First-principles data

Q: What does SCAN+rVV10 give for La6CN2O3 (No. 12)?
A: The density of states within about 0.4 eV of the Fermi level is 0.238 states/eV per atom.

Q: What does r²SCAN give for Sc on the Y site (site 2 of 2) in Y3Pd12In (No. 123) (substituted fraction x = 1/6)?
A: The substitution energy is 0.11 eV.

Q: What does SCAN+rVV10 give for the (11-20) surface of Al2PAs (R-3m) (7.2 Å film)?
A: The electron affinity is 4.84 eV.

Q: What does PET-OMat-S (machine-learned potential) give for Ge substituting for Ga in Nb4InGaB2 (P-6m2) (1 in 4)?
A: The substitution energy is -0.45 eV.

Task: estimate the mBEEF result for the KIrS2 (11-20) surface (No. 166) (3.7 Å thick film).
Answer: calculated band gap 0.00 eV

Q: What does r2SCAN+SOC give for Ge on the Al site (next to 8 Al and 4 Zr) in ZrTi2Al5 (No. 139) (substituted fraction x = 1/25)?
A: The density of states within about 0.4 eV of the Fermi level is 0.479 states/eV per atom.

Q: What does HSE06 give for the CaYIr2Ga (010) surface (No. 44) (8.6 Å thick film) (remark: doubtful)?
A: The work function is 3.38 eV.

Task: estimate the r²SCAN result for the Pt4Pd5Ge4 (101) surface (No. 87) (7.4 Å thick film).
Answer: density of states within about 0.2 eV of the Fermi level 0.427 states/eV per atom

Q: What does r²SCAN give for the Ru2Si (100) surface (No. 12) (4.9 Å thick film)?
A: The density of states within about 0.2 eV of the Fermi level is 1.033 states/eV per atom.

Task: estimate the HSE06+D3(BJ) result for a neutral S-site vacancy in ordered ZrS0.4Se1.6 (No. 12) (30 atoms per supercell).
Answer: calculated widest gap near the Fermi level 1.168 eV and calculated gap between filled and empty levels 0.000 eV

Q: What does r2SCAN+rVV10 give for the (110) surface plane of NiB (nickel monoboride) (No. 141) (4.1 Å thick film)?
A: The density of states within about 0.2 eV of the Fermi level is 0.343 states/eV per atom.

Task: estimate the r²SCAN result for Ru on the Ir site (site 2 of 3) in Y2FeIr4P3 (No. 21) (substituted fraction x = 1/12).
Answer: substitution energy -0.28 eV

Q: What does vdW-DF give for the IrCu (010) surface (No. 12) (8.0 Å thick film)?
A: The work function is 4.56 eV.

Q: What does HSE06 give for the Ta2WMo3N4 (110) surface (No. 99) (6.4 Å thick film)?
A: The density of states within about 0.2 eV of the Fermi level is 0.299 states/eV per atom.

Task: estimate the r2SCAN+rVV10 result for a 2D sheet of MoTe2 (molybdenum ditelluride) (No. 187) (layer count 2).
Answer: electron affinity 3.94 eV
Experimentally, MoTe2 (P63/mmc) has an electron affinity of 4.14 eV (film, 5.6 nm, UPS valence edge combined with the Tauc gap).

Q: What does MACE-MPA-0 (machine-learned potential) give for TiCoNiAl5 (No. 107)?
A: The volume is 13.8 Å³ per atom.

Q: What does LDA give for Bi on the Ge site in cadmium metagermanate perovskite (No. 62) (substituted fraction x = 1/8) (remark: doubtful: it includes the strain energy of another functional's geometry)?
A: The substitution energy is 3.37 eV.

Q: What does PBEsol give for Ta substituting for W (site 1 of 2) in MgW4Ir5 (P4/mmm) (1 in 16) (remark: doubtful)?
A: The density of states within about 0.4 eV of the Fermi level is 0.598 states/eV per atom.

Task: estimate the MS0 result for a neutral Nb vacancy in Nb2Rh3Zn (P4/mmm) (24-atom cell).
Answer: density of states within about 0.4 eV of the Fermi level 0.622 states/eV per atom

Q: What does HSE06 give for the Ba2SrMg (110) surface (No. 123) (15.3 Å thick film)?
A: The density of states within about 0.2 eV of the Fermi level is 1.121 states/eV per atom.

Task: estimate the PBEsol result for CaV2O5 (Pmmn) (remark: doubtful).
Answer: largest spin moment on one atom 0.625 μB

Task: estimate the r²SCAN result for the (100) surface plane of IrF4 (iridium tetrafluoride) (No. 43) (14.0 Å thick film).
Answer: surface energy 0.67 J/m²

Task: estimate the HSE06 result for a neutral Si vacancy in ZrPtSi (P63mc) (36-atom cell, from the pure elements) (remark: doubtful: it includes the strain energy of another functional's geometry).
Answer: formation energy 3.23 eV

Task: estimate the TM result for Ca4H7F (No. 215).
Answer: onset of strong absorption (10 per μm) 3.786 eV, reflectance at 589 nm 11.26 %, refractive index at 589 nm 2.006, extinction coefficient at 589 nm 0.075, refractive index at 193 nm 1.689 and extinction coefficient at 193 nm 0.771

Q: What does MACE-MPA-0 (machine-learned potential) give for V12Ir3Rh (Fm-3)?
A: The volume is 13.4 Å³ per atom.

Q: What does HSE06+D3 give for GeS2 (germanium(IV) sulfide) (No. 137)?
A: The lattice constant a is 3.471 Å and the lattice constant c is 11.46 Å.
In the lab, it shows a = 3.469, c = 10.975 Å (powder, Rietveld refinement).

Q: What does HSE06 give for Sn on the Sb site in CuSbAs2 (No. 122) (substituted fraction x = 1/8)?
A: The density of states within about 0.4 eV of the Fermi level is 0.132 states/eV per atom.

Q: What does r2SCAN+rVV10 give for the FePt2Ni2 (11-20) surface (No. 160) (6.6 Å thick film) (remark: doubtful: it includes the strain energy of another functional's geometry)?
A: The surface energy is 2.45 J/m².

Task: estimate the HSE06 result for a neutral native Ti interstitial in Mg7TiH16 (No. 225) (24 atoms per supercell).
Answer: density of states within about 0.4 eV of the Fermi level 0.070 states/eV per atom, net spin moment of the cell 1.991 μB and largest spin moment on one atom 0.631 μB

Q: What does evGW0@PBEsol give for Sc3In2GaN6 (P-3m1)?
A: The calculated widest gap near the Fermi level is 1.565 eV and the calculated gap between filled and empty levels is 1.565 eV.

Task: estimate the HSE12s result for the Rh2Ni3 (001) surface (No. 71) (19.2 Å thick film) (remark: doubtful: the cells may be in different spin or electronic states, so their differences needn't come from the stated change).
Answer: work function 4.11 eV

Q: What does LDA give for Mn3FeB2C2 (No. 6) (remark: doubtful: it includes the strain energy of another functional's geometry)?
A: The energy of mixing from Mn3FeB4 and Mn3FeC4 in the Pm structure is 126.6 meV/atom.